First-principles data

HSE06 hybrid DFT predicts that Ti3Ir [Fm-3m] (remark: not the ground state) has a density of states N(E) averaged over approximately E_F ± 0.2 eV of 0.207 states/eV per atom, a spin polarization near the Fermi level of -48.61 %, a G_Hill of 96.90 GPa, an E_VRH of 246.8 GPa, a largest atomic spin magnetic moment of 1.588 μ_B and an energy relative to the Pm-3n phase of -100.4 meV atom⁻¹.
HSE12 gives A15 V3Ge (+3.38% shear strain between [001] and [110]) a density of states N(E) averaged over approximately E_F ± 0.2 eV of 0.694 states/eV per atom, an energy relative to the unstrained structure of 1.773 meV atom⁻¹ and a shear stress σ_s of 1.799 GPa.
BEEF-vdW gives SbRuO3 [#221] (remark: doubtful) a density of states N(E) averaged over approximately E_F ± 0.2 eV of 0.777 states/eV per atom, a spin polarization near the Fermi level of -48.03 % and a largest atomic spin magnetic moment of 0.803 μ_B.
v2-sregTM predicts that SrFe2Se4 [#87] (+2.4% biaxial strain in the (001) plane, other dimensions held) has a density of states N(E) averaged over approximately E_F ± 0.2 eV of 0.757 states/eV per atom, a spin polarization near the Fermi level of 22.13 % and a largest atomic spin magnetic moment of 2.246 μ_B.
HSE06 hybrid DFT gives SnCd2S2Se [#107] (+1.5% biaxial strain in the (110) plane, other dimensions held) a density of states N(E) averaged over approximately E_F ± 0.2 eV of 0.083 states/eV per atom.
DFT-LDA predicts that TaMn4Au [#216] has a density of states N(E) averaged over approximately E_F ± 0.2 eV of 1.509 states/eV per atom and a largest atomic spin magnetic moment of 0.000 μ_B.
GGA-PBEsol predicts that Mn2Pt3Ni3 [#8] (remark: not the ground state) has a density of states N(E) averaged over approximately E_F ± 0.2 eV of 1.404 states/eV per atom, a spin polarization near the Fermi level of 5.81 % and a largest atomic spin magnetic moment of 2.849 μ_B.
DFT-LDA gives Hf2CrIr [#123] a density of states N(E) averaged over approximately E_F ± 0.2 eV of 0.885 states/eV per atom, a mean Fermi speed of 2.969 10⁵ m/s, a spin polarization near the Fermi level of -26.96 % and a largest atomic spin magnetic moment of 0.932 μ_B.
rev-vdW-DF2 gives FeSi-type CrGe (-1.5% uniaxial strain along [111]) a density of states N(E) averaged over approximately E_F ± 0.2 eV of 1.012 states/eV per atom, a spin polarization near the Fermi level of 24.64 % and a largest atomic spin magnetic moment of 0.712 μ_B.
GGA-PBEsol predicts that MgIr4Ga3 [#166] (at 8 GPa) has a density of states N(E) averaged over approximately E_F ± 0.2 eV of 0.143 states/eV per atom.
r2SCAN meta-GGA predicts that SnTe [#194] has a density of states N(E) averaged over approximately E_F ± 0.2 eV of 0.148 states/eV per atom, a G_Hill of 20.68 GPa, an E_VRH of 52.98 GPa, an elastic tensor component C11 of 52.25 GPa, an elastic tensor component C12 of 24.66 GPa and an elastic tensor component C13 of 36.12 GPa. When SnTe (Fm-3m) is measured, the shear modulus is 20.8 GPa (isotropic average of measured elastic constants) and the Young's modulus is 51.2 GPa (ultrasonic pulse echo).
HSE06 hybrid DFT gives L10 VRh (at 12 GPa) a density of states N(E) averaged over approximately E_F ± 0.2 eV of 0.738 states/eV per atom and a mean Fermi speed of 6.246 10⁵ m/s.